First-principles data

Task: estimate the optB88-vdW result for the MnP-type nickel monosilicide(001) surface in Pnma, no. 62 (8.3 Å thin film).
Answer: density of states within about 0.2 eV of the Fermi level 0.438 states/eV per atom

Task: estimate the PBE result for the (100) surface of RuPdNiSi6 in I4mm (5.9 Å film).
Answer: surface energy 1.2 J/m2

Task: estimate the PBE result for a neutral scandium vacancy in perovskite-type ScRh3B (40-atom cell, chemical potentials of the pure elements).
Answer: defect formation energy 5.6 eV

Q: What does PBE give for K2ClI in P4/mmm?
A: The volume is 40 Å³/atom.

Q: What does PBE give for orthorhombic B3P2N in Cmc2_1, no. 36?
A: The mean electronic relative permittivity is 8.448 and the long-wavelength refractive index (mean over directions) is 2.907.

Q: What does LDA give for In2AlPAs2 in Cm?
A: The computed widest gap near the Fermi level is 0.254 eV and the computed gap between filled and empty levels is 0.254 eV.

Task: estimate the PBE+D3(BJ) result for the (001) surface of CaCl2-type CaBr2 in Pnnm (8.6 Å film) (remark: doubtful: it includes the strain energy of another functional's geometry).
Answer: surface energy 0.4 J/m2

Task: estimate the PBE result for a neutral silicon antisite on the hafnium site (site 2 of 2) in tetragonal ordered HfGe0.5Si0.5O4 in I-4, no. 82 (24 atoms/cell).
Answer: mean outward shift of the defect site's first shell of neighbours -0.037 Å and largest shift of a host atom 0.341 Å

Q: What does PBE0@PBE give for the (10-10) surface of w-BN in P63mc (4.4 Å film)?
A: The computed band gap is 6.2 eV.
When bulk BN (phase not stated) is measured, the band gap is 6.4 eV (300 K, indirect).

Task: estimate the HSE06@PBE result for a nanosheet of orthorhombic Sb2SSeI2 in Pmc2_1, no. 26 (2 layers thick).
Answer: computed band gap 2.1 eV

Task: estimate the LDA result for BeZnO2 in P3m1.
Answer: volume 9 Å³/atom

Task: estimate the HSE03 result for a neutral Se-on-S antisite in Pb2SSe in R-3m (28-atom cell).
Answer: computed widest gap near the Fermi level 0.775 eV and computed gap between filled and empty levels 0.775 eV
In experiments on undoped PbS0.5Se0.5 (alloy, Fm-3m), the band gap is 0.33 eV (300 K).

Task: estimate the PBEsol result for Cd substituting for Al in RuCuAl4 in I422 (6.25% Cd).
Answer: density of states within about 0.4 eV of the Fermi level 0.485 states/eV per atom

Q: What does PBEsol give for the hexagonal-diamond germanium(11-20) surface (10.0-Å-thick slab passivated with hydrogen)?
A: The ionization energy is 4.5 eV.

Q: What does PBE0 give for cubic ordered Cs0.75Rb0.25H in Pm-3m, no. 221?
A: The computed band gap is 3.0 eV.

Q: What does LDA give for Cu3VSe3S in R3m?
A: The mean electron mass is 1.43 m_e.

Task: estimate the r²SCAN result for a nanosheet of SnPbSe2.
Answer: electron affinity 3.1 eV

Task: estimate the WC result for germanium at the arsenic position (next to 3 Al and 1 In) in orthorhombic InAl2As3 in C222, no. 21 (site fraction 1/12) (remark: doubtful: it includes the strain energy of another functional's geometry).
Answer: substitution energy 1.5 eV

Q: What does PBEsol give for the (010) surface of RuTeSe in Pmn21 (12.3 Å film)?
A: The mean distance to the nearest neighbour is 2.467 Å, the distance between the film's outermost nuclei is 10.91 Å and the shortest distance between two atoms is 2.331 Å.

Q: What does PBEsol give for ScAlO3 in R3c?
A: The hole mass (harmonic mean over directions) is 1.066 m_e.

Q: What does HSE03 give for vanadium at the hafnium position in tetragonal ordered Hf0.2Zr0.8O2 in I4/m, no. 87 (site fraction 1/4)?
A: The computed gap between filled and empty levels is 2.088 eV, the net spin moment of the cell is 1 μB and the largest spin moment on one atom is 0.950 μB.

Task: estimate the PBE result for the (001) surface of Ge4Si in C2/m (16.5 Å film, hydrogen-capped).
Answer: distance between the film's outermost nuclei other than H 15.71 Å and shortest distance between two atoms other than H 2.407 Å

Q: What does LAK give for the monoclinic ordered Sn0.25Si0.75(100) surface in C2/m, no. 12 (9.9-Å-thick slab passivated with hydrogen)?
A: The electron affinity is 3.4 eV.

Q: What does MACE-MPA-0 (machine-learned potential) give for the chalcopyrite MgSnAs2(110) surface (6.5 Å thin film)?
A: The surface energy is 0.5 J/m2.

Q: What does PBEsol give for trigonal HfAl2Ru3 in P-3m1, no. 164?
A: The bulk modulus is 217 GPa.

Q: What does PBE give for the rhombohedral ordered YSc0.5Ga0.5N2(11-20) surface in R3m, no. 160 (8.2 Å thin film)?
A: The ionization energy is 3.1 eV.

Q: What does EAM (force field) give for the (11-20) surface of PtCu in P-6m2 (4.1 Å film)?
A: The surface energy is 2.7 J/m2.

Task: estimate the r²SCAN result for a neutral S vacancy (site 3 of 3) in Cd3ZnS3Se in P3m1 (32-atom cell, from the pure elements) (remark: doubtful: it includes the strain energy of another functional's geometry).
Answer: defect formation energy 3.4 eV

Q: What does PBE give for Au2InSnBi2 in R3m?
A: The density of states within about 0.4 eV of the Fermi level is 0.421 states/eV per atom.

Task: estimate the PBEsol result for tetragonal LiCuS in P4_2/mmc, no. 131.
Answer: lowest optical phonon at the zone centre (negative if imaginary) 61.01 cm⁻¹

Task: estimate the PBE result for a neutral Ga vacancy (site 1 of 2) in defect chalcopyrite ZnGa2Te4 in I-4 (35-atom cell).
Answer: mean outward shift of the defect site's first shell of neighbours -0.196 Å and largest shift of a host atom 0.216 Å

Q: What does GFN1-xTB (tight binding) give for monoclinic Al5InP6 in Cm, no. 8?
A: The volume is 22 Å³/atom.